Computed values

LaN in Imm2; r2SCAN; cell volume per atom 19 Å^3/atom; vs lab value: LaN (Fm-3m): volume 18.30 Å³/atom (diffraction)
CsLa2Th2Ni4 in Immm, (010) surface, another cut, no spin; r2SCAN+rVV10; surface formation energy 0.3 J/m^2
LiGaCl4 in P21/c; r2SCAN; cell volume per atom 25 Å^3/atom
platinum on the (111) face of iridium (temperature 40 °C, pressure 10000 Pa); VASP (RPBE); lowest exchange energy Eex with the second layer 0.46 eV; barrier for the reaction of atomic oxygen with atomic hydrogen 1.02 eV; activation barrier for OH + H 0.60 eV; log10 of the cleaning time in s 2.57
antiperovskite Mn3GaC in Pm-3m; PBEsol; mass per unit volume 7.70 g/cc; density of states at the Fermi energy 0.64 per eV per atom
La2In in P63/mmc; r2SCAN; mass per unit volume 6.57 g/cc; atomisation energy per atom 3.90 eV/atom
In2Re3Se6 in C2/c; HSE06; theoretical minimum direct energy gap 1.54 eV
ReIrPt2 in P63/mmc; r2SCAN; cell volume per atom 15 Å^3/atom
In3TaSe4 in I-43m; r2SCAN+rVV10; mass per unit volume 5.93 g/cc; energy above the lowest-energy combination of other phases 168 meV atom⁻¹; atomisation energy per atom 3.92 eV/atom
AcGaSi in P-6m2; r2SCAN; formation energy -0.7 eV/atom
cubic perovskite CsCdBr3; r2SCAN+rVV10; formation energy -1.5 eV/atom; vs lab value: CsCdBr3 (P63/mmc): formation enthalpy -743 kJ/mol (powder, 298.1 K, solution calorimetry)
delafossite LaCuO2; r2SCAN+rVV10; mass per unit volume 5.43 g/cc; energy above the lowest-energy combination of other phases 56 meV atom⁻¹; atomisation energy per atom 6.02 eV/atom
K3SbO4 in P2/c; r2SCAN+rVV10; net magnetic moment μ 0.0 μ_B/atom
monoclinic WP2; r2SCAN; mass per unit volume 9.26 g/cc; energy above the lowest-energy combination of other phases 21 meV atom⁻¹; density of states at the Fermi energy 0.25 per eV per atom; vs lab value: density 9.3 g/cm³ (α)
NaErCl4 in P2/c; r2SCAN (remark: 4f levels left out); theoretical band gap Eg 5.5 eV
(Me2N)2GeH2 (T = 120 °C); PySCF (B3LYP, small basis); transition-state energy on oxide 0.20 eV; reaction energy ΔE on oxide -0.50 eV; common logarithm of the selectivity for the oxide surface 8.74; log10 of the coated area fraction on the slower surface -8.25